Computed values

O_S (site 2 of 3) in Sc6SeS5 (C2/m) (1 in 20) was studied in DFT-LDA (remark: doubtful: it includes the strain energy of another functional's geometry), where its substitution energy equals -0.88 eV.
Within r2SCAN meta-GGA, B2 PdAl (Pm-3m) is found to have a density of states within about 0.4 eV of the Fermi level of 0.323 states/eV per atom.
Within DFT (PBEsol), the (110) surface plane of Hf-Fe-Ir-Ga compound HfFeIrGa (F-43m) (8.7 Å film) is found to have a net magnetic moment of 0.19 μB/atom.
the Ir-Al compound Ir5Al (Cmmm) was studied in r2SCAN meta-GGA, where its lattice constant a equals 11.53 Å, its lattice constant b equals 11.61 Å and its lattice constant c equals 7.599 Å.
Ge_As (site 3 of 6) in ordered In0.5Ga1.5BAs3 (Pm) (1 in 12) was studied in r2SCAN meta-GGA, where its lattice constant a equals 6.672 Å, its lattice constant b equals 3.830 Å, its lattice constant c equals 9.659 Å, its mean distance from the doped site to its 4 nearest neighbours equals 2.388 Å and its change in volume per atom equals -0.329 %.
Within MACE-MPA-0+D3(BJ) (machine-learned potential), Mo3WSe6S2 (Cm) is found to have a volume of 19.9 Å³/atom.
O substituting for S (site 2 of 4) in Cd8S4SeTe3 (Pm) (1 in 8) was studied in HSE06 hybrid DFT, where its substitution energy equals 0.30 eV.
A neutral Al vacancy in a sheet of CoAlCl6 (32-atom cell) was studied in DFT (PBEsol) (remark: doubtful), where its ionization energy equals 6.91 eV.
Hg_S[0] (site 5 of 6) in cadmium mercury zinc sulfide Cd4HgZnS6 (P3m1) (36-atom cell) was studied in DFT-LDA (remark: doubtful: the moment doesn't fit the electron count, so bands are partly filled on this k-mesh), where its net spin moment of the cell equals 0.988 μB and its largest spin moment on one atom equals 0.070 μB.
The (100) surface plane of Ti-Pd-Ni-Au compound TiPdNiAu (I-4m2) (7.7 Å film) was studied in MS-B86bl, where its calculated band gap equals 0.00 eV.
Sn_Nb in lithium niobite (LiNbO2) (1 in 8) was studied in DFT (PBEsol) (remark: doubtful: the moment doesn't fit the electron count, so bands are partly filled on this k-mesh), where its net spin moment of the cell equals 0.874 μB and its largest spin moment on one atom equals 0.070 μB.
The (110) surface plane of Ru-Ir compound RuIr8 (I4/mmm) (11.5 Å film) was studied in r2SCAN meta-GGA, where its density of states within about 0.2 eV of the Fermi level equals 0.955 states/eV per atom.
Cl_At in Ca2AgO6At (R3) (1 in 4) was studied in r2SCAN meta-GGA (remark: doubtful), where its substitution energy equals 5.26 eV.
Within r2SCAN meta-GGA, Sn_Al (site 1 of 3) in ordered Ga0.5Al1.5NAs (Pm) (1 in 12) is found to have a substitution energy of 2.31 eV.
The (100) surface of Li2BaGeO4 (I-42m) (8.1 Å film) was studied in r2SCAN meta-GGA, where its surface energy equals 0.91 J/m2.
Within HSE06 hybrid DFT, Sn substituting for Ge (next to 6 Ni and 3 Pd) in PdNiGe (P31m) (1 in 9) is found to have a substitution energy of 0.89 eV.
Ti substituting for Sn in delta-AuSn (P63/mmc) (6.25% Ti) was studied in DFT (PBEsol), where its density of states within about 0.4 eV of the Fermi level equals 0.447 states/eV per atom, its spin polarisation near the Fermi level equals 10.10 %, its net spin moment of the cell equals 0.988 μB and its largest spin moment on one atom equals 0.658 μB.
Within DFT (PBEsol), P_Te (site 2 of 5) in ordered Cd0.6Hg0.4Te (Cm) (1 in 15) (remark: doubtful) is found to have a substitution energy of 1.13 eV.
Within DFT (PBEsol), the (010) surface plane of cesium silver chloride Cs2AgCl7 (I4/mmm) (3.8 Å film) is found to have an ionization energy of 6.29 eV.
V_Br[0] in H4MnO2Br2 (C2/m) (36-atom cell) was studied in DFT (PBEsol) (remark: not the ground state), where its calculated widest gap near the Fermi level equals 1.478 eV and its calculated gap between filled and empty levels equals 0.202 eV.
Within DFT (PBEsol), P_S (next to 1 Mn and 2 Ni) in a sheet of manganese nickel sulfide MnNiS4 (1 in 24) (remark: doubtful) is found to have a work function of 5.59 eV.
Within DFT-LDA, Y8ZnAs3Te4 (R-3m) is found to have a density of states within about 0.4 eV of the Fermi level of 0.443 states/eV per atom.
the potassium lithium thorium sulfide K2Li2ThS4 (C2/m) was studied in HSE06 hybrid DFT, where its calculated band gap equals 3.53 eV.
Within DFT (PBEsol), Zn_Se[0] in copper zinc aluminum selenide Cu2ZnAlSe4 (I-42m) (32-atom cell) is found to have a density of states within about 0.4 eV of the Fermi level of 0.376 states/eV per atom.
the Co-Ag compound Co3Ag (P-6m2) was studied in PBEsol+DMFT, where its largest lasting moment of a d shell in the paramagnet equals 0.960 μB, its largest instantaneous moment of a d shell equals 1.664 μB and its mass enhancement of the quasiparticles equals 2.630.
Within HSE06 hybrid DFT, Si_Mo in barium molybdenum oxide BaMoO4 (C2/c) (1 in 4) (remark: doubtful: it includes the strain energy of another functional's geometry) is found to have a substitution energy of 2.84 eV.
Ni3Sn4 (P-1) was studied in DFT (PBEsol), where its volume equals 17.5 Å³/atom. Experiment gives Ni3Sn4 (C2/m) a volume of 17.86 Å³/atom (diffraction).
Within r2SCAN meta-GGA, the sodium copper zirconium sulfide Na2Cu2ZrS4 (C2/m) is found to have a formation energy of -1.24 eV/atom.
Cu2ZrSTe2 (C2/m) was studied in r2SCAN meta-GGA, where its hole mass (harmonic mean over directions) equals 0.334 m_e.
the CuBSSe(010) surface (Cc) (7.2 Å film) was studied in HSE06 hybrid DFT, where its mean distance to the nearest neighbour equals 2.039 Å, its distance between the film's outermost nuclei equals 6.615 Å and its shortest distance between two atoms equals 1.877 Å.
Within DFT-LDA, v_N[0] in beta-GaN (32-atom cell) is found to have a calculated widest gap near the Fermi level of 2.519 eV and a calculated gap between filled and empty levels of 0.000 eV. When undoped GaN (β, F-43m) is measured, the band gap is 3.23 eV (300 K, direct).
ordered Mn2FeGe0.5Si0.5 (P-4m2) was studied in DFT (PBEsol) (remark: doubtful), where its calculated band gap equals 0.00 eV.